With r2SCAN0, we obtain for CaMgNH [I4$_1$md] (-1.5% biaxial strain in the (100) plane) a calculated VBM–CBM gap of 3.6 eV. Calculations on Ga$_5$P$_3$AsSb [Cm] with PET-OMAD-S (machine-learned potential) yield a softest optical mode frequency at q = 0 (negative if unstable) of 39.14 1/cm. With MACE-MPA-0 (machine-learned potential), we obtain for Rh5PtB6 [R32] (remark: without LO-TO splitting) an ω$_{max}$(Γ) of 500 1/cm. With r²SCAN, we obtain for In4AsN3 [P-43m] (+1.5% uniaxial strain along [001]) a calculated VBM–CBM gap of 0.0 eV. With GGA-PBEsol, we obtain for LiSbSe$_2$ [R$\bar{3}$m] a bulk modulus of 43 GPa. Calculations on H$_2$MnFeO$_4$ [Pmc2$_1$] (-1.5% uniaxial strain along [010]) with r²SCAN yield a N(E) within ~0.4 eV of E$_F$ of 0.226 states/eV per atom, a degree of spin polarisation around E$_F$ of -100 %, a max. atomic spin moment m$_s$ of 3.991 μB, an E$_{strained}$ − E$_{unstrained}$ of 1.019 meV/atom and a tension-positive uniaxial stress of -2.217 GPa. Calculations on h-boron nitride (-1% biaxial strain in the (0001) plane) with rVV10 yield a m$_e$* of 0.55 mₑ. Calculations on KGdSeTe [R3m] with MACE-MPA-0+D3(BJ) (machine-learned potential) yield a bulk modulus of 32 GPa. Calculations on Cu$_2$PbTiO$_4$ [I$\bar{4}$m2] (at 10 GPa) with GGA-PBEsol (remark: doubtful) yield a N(E) within ~0.2 eV of E$_F$ of 0.258 states/eV per atom. In the lab, GaP0.75As0.25 (alloy, F-43m) shows a band gap of 2.12 eV (300 K, indirect, single-crystal epitaxial film, optical measurement). With HSE06@PBE, we obtain for Ga4AsP3 [P-43m] (-1.2% uniaxial strain along [110]) a calculated VBM–CBM gap of 1.9 eV. Calculations on Na$_3$LiFe$_4$Se$_8$ [P1] with GGA-PBEsol yield a calculated VBM–CBM gap of 0.4 eV. Calculations on GeSi3O8 [Cmmm] (-2.25% uniaxial strain along [010]) with GGA-PBE yield a cell parameter a of 6.032 Å, a b-axis lattice constant of 5.961 Å, a c of 5.536 Å, a calculated density of 4.753 g/cm³, a mean nearest-neighbor separation of 1.793 Å and a distance from silicon to the closest atom in its first coordination shell of 1.782 Å. Calculations on NaH$_4$BO$_4$ (sodium tetrahydroxoborate) [P2$_1$/c] (at 0.5 GPa) with PBE+D3(BJ) yield a hole effective mass m$_h$* harmonically averaged over directions of 6.512 mₑ. Calculations on an isolated sheet of BiSb$_5$Te$_9$ with LAK yield an ionization potential of 5.1 eV. With r²SCAN, we obtain for AgHgO [P4/mmm] (at 2.5 GPa) a N(E) within ~0.2 eV of E$_F$ of 0.388 states/eV per atom and a mean carrier speed at the Fermi energy of 5.567 10⁵ m/s. With GGA-PBEsol, we obtain for Bi$_2$RuTiO$_6$ [P4/mmm] a formation energy of -1.5 eV atom⁻¹. With GGA-PBEsol, we obtain for B$_3$PSb$_2$ [P3m1] (+2% biaxial strain in the (0001) plane) a m$_e$* of 0.37 mₑ. With SevenNet-0 (machine-learned potential), we obtain for InGaPAs [I2$_1$2$_1$2$_1$] (-1.5% uniaxial strain along [010]) an E$_{strained}$ − E$_{unstrained}$ of 0.968 meV/atom and a tension-positive uniaxial stress of -0.818 GPa. Experiment gives HfO2 (phase not stated) a density of 10.2 g/cm³. Calculations on HfO2 [I41/amd] with r²SCAN yield a calculated density of 3.914 g/cm³, a mean nearest-neighbor separation of 1.936 Å, a cell parameter a of 6.323 Å, a c of 8.935 Å and a minimum nearest-neighbour distance for Hf of 1.936 Å. With GLLB-SC, we obtain for rock-salt NaBr [Fm-3m] (at 3 GPa) a m$_e$* of 0.35 mₑ. Calculations on CaGa$_2$P$_2$ [P6$_3$/mmc] (at 3 GPa) with DFT-LDA yield a softest optical mode frequency at q = 0 (negative if unstable) of 54.80 1/cm. As measured, LaLuO3 (Pnma) has an optical gap of 5.6 eV (at an unstated temperature, on a single crystal). Calculations on LaLuO$_3$ (lanthanum lutetium oxide) [P3m1] with r2SCAN+rVV10 yield a calculated VBM–CBM gap of 4.6 eV. With GGA-PBE, we obtain for ordered Cs$_{0.75}$Rb$_{0.25}$Cl [Cmmm] (+2% uniaxial strain along [010]) an E$_{strained}$ − E$_{unstrained}$ of 0.937 meV/atom and a tension-positive uniaxial stress of 0.638 GPa. Calculations on ScNbO$_4$ (scandium orthoniobate) [P$\bar{4}$m2] (at 8 GPa) with GGA-PBE yield a mean atomic volume of 10 Å^3/atom. With GGA-PBEsol, we obtain for ordered Mg$_{0.75}$Cd$_{0.25}$ [Pm$\bar{3}$m] (+2.4% uniaxial strain along [001], other dimensions held) a softest optical mode frequency at q = 0 (negative if unstable) of 112.8 1/cm. With DFT-LDA, we obtain for Ge$_4$S$_2$SeTe [Pm] (-2% biaxial strain in the (001) plane) an E$_{strained}$ − E$_{unstrained}$ of 6.772 meV/atom and an average in-plane stress (tensile positive) of -2.470 GPa. Calculations on RuIn$_3$ [P4$_2$/mnm] with r²SCAN yield a mean atomic volume of 23 Å^3/atom. With HSE, we obtain for BaSrMoWO$_8$ [I$\bar{4}$] (on the lattice of BaCaMoWO8) a calculated VBM–CBM gap of 5.5 eV. Calculations on PbSiBi$_2$ [P3m1] with LAK yield a mean carrier speed at the Fermi energy of 7.339 10⁵ m/s. Measurements on SiO2 (P42/mnm) at ambient pressure find an optical gap of 8.75 eV (single crystal, 290 K, optical absorption threshold). With DFT-LDA, we obtain for stishovite (silicon(IV) oxide) (at 4 GPa) a calculated minimum vertical band gap of 5.888 eV. Calculations on Pt$_2$LiZn [P4/mmm] with GGA-PBE yield a formation energy of -0.6 eV atom⁻¹. Calculations on TiS [P63/mmc] (+2.25% biaxial strain in the (0001) plane) with DFT-LDA yield a N(E) within ~0.2 eV of E$_F$ of 0.689 states/eV per atom, a mean carrier speed at the Fermi energy of 2.839 10⁵ m/s, an E$_{strained}$ − E$_{unstrained}$ of 10.96 meV/atom and an average in-plane stress (tensile positive) of 5.176 GPa.